{"formula": "monoclinic ZnWO₄", "case": "+1% uniaxial strain along [010]", "xc": "MACE-MPA-0+D3(BJ) (machine-learned potential)", "volume [Å³/atom]": 11, "measured": "unstrained ZnWO4 (P2/c): volume = 11.07 Å³/atom (293 K, diffraction)"}
{"formula": "Pd₃Te₂", "sg": "R32, no. 155", "xc": "DFT (PBEsol)", "volume [Å³/atom]": 21}
{"formula": "Cu2ZnSiS4", "sg": "Pmn21", "case": "+1.5% uniaxial strain along [001]", "xc": "PET-MAD-S 1.6 (machine-learned potential)", "volume [Å³/atom]": 18, "measured": "unstrained Cu2ZnSiS4 (Pmn21): volume = 18.26 Å³/atom (296 K, diffraction)"}
{"formula": "Sc₂GaN₃", "sg": "I4/mmm, no. 139", "xc": "hybrid DFT (HSE06)", "volume [Å³/atom]": 11}
{"formula": "HgCd3STe3", "sg": "R3m", "xc": "DFT (PBEsol)", "volume [Å³/atom]": 32}
{"formula": "ZrSe₃", "sg": "P2₁/m, no. 11", "case": "-2% uniaxial strain along [010]", "xc": "rVV10", "volume [Å³/atom]": 25, "measured": "unstrained ZrSe3 (P21/m): volume = 23.89 Å³/atom (diffraction)"}
{"formula": "Ti3Mo3Ge2Si", "sg": "P-62m", "xc": "DFT-LDA", "volume [Å³/atom]": 15}
{"formula": "Ti₃NbAl₂N₂", "sg": "P3m1, no. 156", "xc": "r2SCAN+SOC", "volume [Å³/atom]": 13}
{"formula": "Ca₂ScRuO₆", "sg": "Fm-3m, no. 225", "xc": "HSEsol", "remark": "not the ground state", "volume [Å³/atom]": 12}
{"formula": "LaAgMgCd₄", "sg": "P4/mmm, no. 123", "xc": "hybrid DFT (HSE06)", "volume [Å³/atom]": 26}
{"formula": "Al₂BP₃", "sg": "P3m1, no. 156", "xc": "PET-OMat-S (machine-learned potential)", "volume [Å³/atom]": 18}
{"formula": "Ti₂Ta₃", "sg": "C2/m, no. 12", "xc": "r2SCAN+SOC", "volume [Å³/atom]": 18}
{"formula": "CoRu3", "sg": "P4/mmm", "xc": "DFT (PBEsol)", "volume [Å³/atom]": 13}
{"formula": "MgCdZnO₃", "sg": "P-3m1, no. 164", "case": "-3% uniaxial strain along [0001]", "xc": "DFT (PBEsol)", "volume [Å³/atom]": 10}
{"formula": "ordered Sc₀.₅In₀.₂₅Ga₀.₂₅N", "sg": "P3m1, no. 156", "case": "+1.6% uniaxial strain along [0001]", "xc": "DFT (r2SCAN)", "volume [Å³/atom]": 14}
{"formula": "Mg₄Zn₂S₄TeSe", "sg": "Cm, no. 8", "xc": "DFT (r2SCAN)", "volume [Å³/atom]": 24}
{"formula": "TiIrCoAl", "sg": "F-43m, no. 216", "case": "at 4 GPa", "xc": "WC", "volume [Å³/atom]": 13}
{"formula": "ordered In₀.₂Ga₀.₈Sb", "sg": "I-4m2, no. 119", "xc": "HISS", "volume [Å³/atom]": 29}
{"formula": "Cs2Ag2SiC3", "sg": "Pmm2", "xc": "PBEsol+D3(BJ)", "remark": "doubtful: it relaxed to a cell whose proportions differ from the given one's by over 8%", "volume [Å³/atom]": 30}
{"formula": "RuW₃O₈", "sg": "Immm, no. 71", "xc": "hybrid DFT (HSE06)", "volume [Å³/atom]": 11}
{"formula": "rock-salt ZnO", "sg": "Fm-3m", "case": "-1% uniaxial strain along [111]", "xc": "r2SCAN+D4", "volume [Å³/atom]": 10, "measured": "unstrained ZnO (P63mc): volume = 11.90 Å³/atom (293 K, diffraction)"}
{"formula": "L12 MnPt₃", "xc": "MACE-MPA-0 (machine-learned potential)", "volume [Å³/atom]": 15, "measured": "volume = 14.80 Å³/atom (diffraction)"}
{"formula": "MgY3O", "sg": "Pm-3m", "xc": "DFT (PBEsol)", "volume [Å³/atom]": 22}
{"formula": "YSeI", "sg": "Pmmn, no. 59", "xc": "SCAN+rVV10", "volume [Å³/atom]": 35}